{"formula": "CsCl-type RuV", "xc": "LDA", "K0 [GPa]": 288}
{"formula": "InNaS", "sg": "P4/mmm", "xc": "SevenNet-0 (machine-learned potential)", "remark": "without LO-TO splitting", "ω_max(Γ) [1/cm]": 171}
{"formula": "spinel CdIn2O4", "sg": "Fd-3m", "xc": "r2SCAN", "me* [m₀]": 0.20}
{"formula": "fluorite-type CoSi2", "sg": "Fm-3m", "case": "-0.75% biaxial strain in the (110) plane", "xc": "PBEsol", "volume per atom [Å³/atom]": 12.4, "observed": "unstrained CoSi2 (Fm-3m): volume 12.87 Å³/atom (diffraction)"}
{"formula": "Ga5AlN6", "sg": "R3", "xc": "PBE+D3", "directional harmonic mean hole mass ⟨1/mh*⟩⁻¹ [m₀]": 0.448}
{"formula": "NiNb2O6 (nickel(II) niobate)", "sg": "P-1", "xc": "vdW-DF-C09", "magnetization M [μB per atom]": 0.22}
{"formula": "SrSc2HfO6", "sg": "Imm2", "xc": "CHGNet 0.3.0 (machine-learned potential)", "volume per atom [Å³/atom]": 13.0}
{"formula": "MnFe3Co2Ni2", "sg": "Fmmm", "xc": "PBE", "length of lattice vector a [angstrom]": 6.166, "length of lattice vector b [angstrom]": 7.773, "cell length c [angstrom]": 7.829, "crystallographic density Dx [g/cm3]": 8.103, "average nearest-neighbor distance [angstrom]": 2.480, "d_min(Ni–first shell) [angstrom]": 2.480}
{"formula": "In2SbCl", "sg": "Pmn21", "case": "-2% uniaxial strain along [010]", "xc": "PBEsol", "remark": "without LO-TO splitting", "ω_max(Γ) [1/cm]": 217}
{"formula": "TiO2 (titanium(IV) oxide)", "sg": "P3221", "xc": "rigid-ion Morse (force field)", "C44 [GPa]": 11.74, "Poisson's ratio from the Hill-averaged bulk and shear moduli": 0.402, "longitudinal sound velocity vl (polycrystalline) [km s⁻¹]": 6.886, "transverse elastic wave velocity in the polycrystal [km s⁻¹]": 2.783, "Debye temperature derived from elastic moduli [K]": 350.4, "observed": "TiO2 (phase not stated): Poisson's ratio 0.28 (polycrystal, 298 K), longitudinal speed of sound 9.26 km/s (298 K); TiO2 (rutile, P42/mnm): transverse speed of sound 5.137 km/s (single crystal, 298 K, Hill average from single-crystal constants, ultrasonic pulse); TiO2 (tetragonal): Debye temperature 760 K (single crystal)"}
{"formula": "ZnFeO2", "sg": "P4/mmm", "case": "on the lattice of CdFeO2", "xc": "PBEsol", "average DOS within approximately ±0.2 eV of the Fermi level [states/eV per atom]": 0.531, "mean Fermi speed [10⁵ m/s]": 3.619, "spin polarization near the Fermi level [%]": -59.18, "largest on-site spin moment [Bohr magnetons]": 2.749}
{"formula": "PdNi", "sg": "Pmmn", "case": "spins alternating (110) planes", "xc": "r2SCAN", "magnetization M [μB per atom]": 0.00}
{"formula": "ZrSiO4 (zirconium(IV) silicate)", "sg": "F-43m", "xc": "optB86b-vdW", "theoretical energy gap [eV]": 4.65, "observed": "ZrSiO4 (phase not stated): band gap 6.5 eV (approximate)"}
{"formula": "Cs2NaAuCl6", "sg": "I4/mmm", "case": "at 1.5 GPa", "xc": "SevenNet-0 (machine-learned potential)", "volume per atom [Å³/atom]": 29.8}
{"formula": "Ag2NiSn", "sg": "Pmn21", "case": "-2.4% biaxial strain in the (010) plane", "xc": "PET-OMat-S (machine-learned potential)", "volume per atom [Å³/atom]": 17.0}
{"formula": "CoPt3GeSi3", "sg": "Pm", "xc": "LAK", "average DOS within approximately ±0.2 eV of the Fermi level [states/eV per atom]": 0.277}